At the vdW-DF2 level, Ti5Nb (P2/m) shows an average volume per atom of 18.1 Å³/atom.
According to MEAM (force field), D024 TiNi3 has an average volume per atom of 12.0 Å³/atom. When TiNi3 (P63/mmc) is measured, the volume is 11.67 Å³/atom (diffraction).
At the hybrid DFT (HSE06) level, ordered CdSe0.4Te0.6 (Imm2) shows an average volume per atom of 32.7 Å³/atom.
According to hybrid DFT (HSE06), zirconium(IV) pyrophosphate (ZrP2O7) (Pnnm) has an average volume per atom of 15.6 Å³/atom. When ZrP2O7 (Pbca) is measured, the volume is 14.01 Å³/atom (diffraction).
At the SOGGA level, Sc2Ru6B (Fm-3m) shows an average volume per atom of 13.8 Å³/atom.
At the PET-OMat-S (machine-learned potential) level, GeSi2C3 (Cm) shows an average volume per atom of 11.5 Å³/atom.
At the MACE-MPA-0 (machine-learned potential) level, Nb4NiPt (P2/m) shows an average volume per atom of 16.4 Å³/atom.
According to DFT (r2SCAN), Hf4Bi3Sb5 (Fmm2) has an average volume per atom of 25.2 Å³/atom.